Ca2BiNbO6 in C2/m | SCAN | conduction-band effective mass: 0.46 m₀
TaMnPd6 in P4/mmm | PBEsol | unit-cell edge length a: 5.503 angstrom | cell length c: 3.872 angstrom | crystallographic density Dx: 12.38 g/cm^3 | average nearest-neighbour interatomic distance: 2.735 angstrom
AgSnCl3 in P1 | GW (G₀W₀@r²SCAN) | calculated direct band gap: 4.836 eV
Sn3PtS7Te in R3m, +2% uniaxial strain parallel to [0001] | MACE-MPA-0 (machine-learned potential) | total energy per atom referenced to zero strain: 2.444 meV/atom | uniaxial normal stress (compression negative): 1.583 GPa
KMnVF6 in P312 | r2SCAN | unit-cell edge length a: 5.461 angstrom | cell length c: 5.545 angstrom | crystallographic density Dx: 3.002 g/cm^3 | average nearest-neighbour interatomic distance: 2.048 angstrom
Ca3CePd4 in P4/mmm | PBEsol | volume: 21.3 Å³/atom
mercury(II) cyanamide in R-3m | PBEsol | volume: 13.9 Å³/atom [observed: HgCN2 (P21/c): volume 15.25 Å³/atom (diffraction)]
PbIn2O4 in Fd-3m | r2SCAN | conduction-band effective mass: 1.24 m₀
C2H7N3Se2 in P-1 | r²SCAN+D3(BJ) | conduction-band effective mass: 1.49 m₀
calcium selenide in R-3m | HSE06+BSE | index of refraction at 589 nm (excitons included): 2.218 [observed: CaSe (B1, Fm-3m): refractive index 2.274 (at 589 nm)]
ordered Al0.625Ga0.375N in C222 | PBEsol (remark: doubtful) | direction-averaged hole mass mh (harmonic mean): 0.734 m₀
Al3B2As4Sb in Cm | BEEF-vdW (remark: doubtful: it includes the strain energy of another functional's geometry) | E_form: -0.09 eV per atom